Simulation summary

| Compound | Symmetry | Theory | ΔEf [eV atom⁻¹] | experiment |
|---|---|---|---|---|
| K3Nb2AsSe11 | Cc | r2SCAN meta-GGA | -0.86 | - |
| perovskite ErFeO3 | - | PBE+U | -2.80 | formation enthalpy -1397 kJ/mol (compiled experimental thermochemistry) |